{"formula": "B2NP", "sg": "P3m1, #156", "xc": "hybrid DFT (HSE06)", "calculated minimum direct energy gap [eV]": 1.816}
{"formula": "CaPbHf2O6", "sg": "P4/mmm, #123", "case": "on the lattice of CaPbTi2O6", "xc": "DFT (r2SCAN)", "calculated minimum direct energy gap [eV]": 3.774}
{"formula": "Cd3HgS3Se", "sg": "P3m1, #156", "xc": "DFT (PBE)", "calculated minimum direct energy gap [eV]": 0.270}
{"formula": "W2MoSi6", "sg": "C222, #21", "case": "+3% uniaxial strain along [100]", "xc": "hybrid DFT (HSE06)", "calculated minimum direct energy gap [eV]": 0.963}
{"formula": "HfO2", "sg": "Pbca, #61", "xc": "hybrid DFT (HSE06)", "calculated minimum direct energy gap [eV]": 5.991, "observed": "HfO2 (monoclinic, P21/c): smallest direct gap = 5.61 eV (powder, 300 K, diffuse reflectance)"}
{"formula": "Li2TaVO6", "sg": "R3, #146", "case": "on the lattice of Li2TaNbO6", "xc": "GW (G₀W₀@PBE)", "calculated minimum direct energy gap [eV]": 4.196}
{"formula": "GaBPAs", "sg": "P3m1", "xc": "r²SCAN+D4", "remark": "doubtful: the gap is so narrow that the bands may be crossed or inverted", "calculated minimum direct energy gap [eV]": 0.463}
{"formula": "diopside (CaMgSi2O6)", "sg": "C2/c", "xc": "PBEsol+D3(BJ)", "calculated minimum direct energy gap [eV]": 5.324}
{"formula": "wurtzite LiCl", "case": "-0.8% biaxial strain in the (0001) plane", "xc": "HSE06@PBE", "calculated minimum direct energy gap [eV]": 7.368, "observed": "unstrained LiCl (Fm-3m): band gap = 9.4 eV"}
{"formula": "BN", "sg": "Fmm2", "xc": "GW (G₀W₀@PBE)", "calculated minimum direct energy gap [eV]": 6.236, "observed": "BN (hexagonal (layered), P63/mmc): smallest direct gap = 6.42 eV (film, 300 K, photocurrent excitation spectroscopy)"}
{"formula": "SnSi5Ge6", "sg": "Cm, #8", "case": "+0.5% uniaxial strain along [010]", "xc": "GFN1-xTB (tight binding)", "calculated minimum direct energy gap [eV]": 0.505}
{"formula": "SnGeHf2O6", "case": "sheet, +1.5% biaxial strain in its plane", "xc": "PBE0@PBE", "calculated minimum direct energy gap [eV]": 5.388}
{"formula": "HfZrTi2O8", "sg": "C222, #21", "case": "+1.5% biaxial strain in the (001) plane, other dimensions held", "xc": "B3LYP", "calculated minimum direct energy gap [eV]": 4.002}
{"formula": "InGaP2", "sg": "P-4m2, #115", "xc": "HSEsol", "calculated minimum direct energy gap [eV]": 1.767, "observed": "InGaP2 (alloy, F-43m): band gap = 1.9 eV (295 K)"}
{"formula": "layered hexagonal AlN", "xc": "DFT (PBE)", "calculated minimum direct energy gap [eV]": 3.273, "observed": "AlN (F-43m): smallest direct gap = 5.93 eV (film, spectroscopic ellipsometry)"}
{"formula": "cubic SrHfO3", "sg": "Pm-3m", "xc": "GW (G₀W₀@PBE)", "calculated minimum direct energy gap [eV]": 5.821, "observed": "SrHfO3 (Pnma): band gap = 6.1 eV (film, spectroscopic ellipsometry)"}
{"formula": "GeSi3O8", "sg": "C2, #5", "case": "+1.5% biaxial strain in the (001) plane", "xc": "DFT (PBE)", "calculated minimum direct energy gap [eV]": 4.463}
{"formula": "rhombohedral MoS2", "case": "-0.75% biaxial strain in the (0001) plane", "xc": "GW (G₀W₀@PBE)", "calculated minimum direct energy gap [eV]": 2.405}
{"formula": "InGaZnO4", "sg": "R3m", "case": "+0.75% biaxial strain in the (0001) plane", "xc": "HSE03", "calculated minimum direct energy gap [eV]": 2.549, "observed": "unstrained InGaZnO4 (R-3m): band gap = 3.5 eV (single crystal)"}
{"formula": "CsRbTl2Cl6", "sg": "F-43m, #216", "xc": "DFT (PBEsol)", "calculated minimum direct energy gap [eV]": 1.225}
{"formula": "ZrSi3O8", "sg": "P3, #143", "case": "on the lattice of TiSi3O8", "xc": "hybrid DFT (HSE06)", "calculated minimum direct energy gap [eV]": 6.873}
{"formula": "Al8P3As5", "sg": "Cm, #8", "case": "Cm order with 54% unlike pairs", "xc": "HSE06@PBE", "calculated minimum direct energy gap [eV]": 2.213}
{"formula": "rock-salt PbSe", "sg": "Fm-3m, #225", "xc": "GW (G₀W₀@PBEsol)", "calculated minimum direct energy gap [eV]": 0.703, "observed": "smallest direct gap = 0.29 eV (rocksalt, 300 K)"}
{"formula": "PtPdTeSe3", "sg": "Pc, #7", "case": "+3% biaxial strain in the (001) plane, other dimensions held", "xc": "optB88-vdW", "remark": "doubtful: it relaxed to a cell whose proportions differ from the given one's by over 8%", "calculated minimum direct energy gap [eV]": 0.646}
{"formula": "CsNaSe", "sg": "F-43m, #216", "xc": "GW (G₀W₀@LDA)", "calculated minimum direct energy gap [eV]": 3.003}
{"formula": "Ge2STe", "sg": "Cm, #8", "xc": "GLLB-SC", "calculated minimum direct energy gap [eV]": 0.743}
{"formula": "M'-YTaO4", "xc": "DFT (r2SCAN)", "calculated minimum direct energy gap [eV]": 4.925, "observed": "YTaO4 (C2/c): band gap = 5.0 eV (transmittance)"}
{"formula": "In2GaAlN4", "sg": "Pc, #7", "case": "+0.8% biaxial strain in the (001) plane", "xc": "HSE06@PBE", "calculated minimum direct energy gap [eV]": 1.903}
{"formula": "SiGe3", "sg": "P-4m2, #115", "case": "+3.6% biaxial strain in the (001) plane, other dimensions held", "xc": "hybrid DFT (HSE06)", "calculated minimum direct energy gap [eV]": 0.634}
{"formula": "SnSiO4", "sg": "C2, #5", "xc": "hybrid DFT (HSE06)", "calculated minimum direct energy gap [eV]": 4.860}
{"formula": "Cd3ZnSe4", "sg": "Pm, #6", "xc": "HSE06@PBE", "calculated minimum direct energy gap [eV]": 1.501}
{"formula": "Pb2SnTiO6", "sg": "R3m, #160", "xc": "PBE+U", "calculated minimum direct energy gap [eV]": 2.539}